According to r²SCAN, NiPt$_2$Zr$_3$ in P2$_1$/m, No. 11 has a volume of 18.3 Å³/atom.
According to r²SCAN, Fe$_3$TiHfAs$_2$ in R3m, No. 160 ((1+1) SL) has a volume of 13.5 Å³/atom.
At the HSE level, Sn$_2$In$_4$AgLiSr$_2$ in Aem2, No. 39 ((2+2) SL) shows a volume of 27.1 Å³/atom.
At the rev-vdW-DF2 level, HfTiTe4 in C2/m shows a volume of 28.2 Å³/atom.
At the GGA-PBEsol level, MoCoTa in Imma, No. 74 ((1+1) SL) shows a volume of 14.4 Å³/atom.
According to r²SCAN, AuBaSi in P-6m2, No. 187 has a volume of 27.2 Å³/atom.
In experiments on MgGeO3 (C2/c), the volume is 10.88 Å³/atom (293 K, diffraction). At the GGA-PBEsol level, post-perovskite magnesium metagermanate shows a volume of 9.2 Å³/atom.
According to r²SCAN, Mo$_4$Ta in I4/m, No. 87 has a volume of 16.1 Å³/atom.
According to GGA-PBEsol, IrFeRh$_6$ in P-6m2, No. 187 ((1+1) SL) has a volume of 13.4 Å³/atom.
According to r²SCAN, ZnGaPO in Pmc21 has a volume of 15.6 Å³/atom.
At the r²SCAN level, Cu$_3$C in R-3c, No. 167 shows a volume of 11.2 Å³/atom.
At the r²SCAN level, YLiMg$_2$ in P4/mmm, No. 123 ((3+3) SL) shows a volume of 24.3 Å³/atom.
According to HSE, Ga$_3$AgAsPSe$_2$ in Pmm2, No. 25 ((3+3) SL) has a volume of 23.3 Å³/atom.
According to SG4, RhPtCa$_2$Si$_2$ in P-4m2, No. 115 ((1+1) SL) has a volume of 19.3 Å³/atom.
As measured, NiO (Fm-3m) has a volume of 9.12 Å³/atom (diffraction). At the WC level, NiO (nickel oxide) in P4$_2$/mmc, No. 131 shows a volume of 9.6 Å³/atom.
According to CHGNet 0.3.0 (machine-learned potential), CdHgSe2 in P4/mmm (1 + 1 superlattice) has a volume of 24.5 Å³/atom.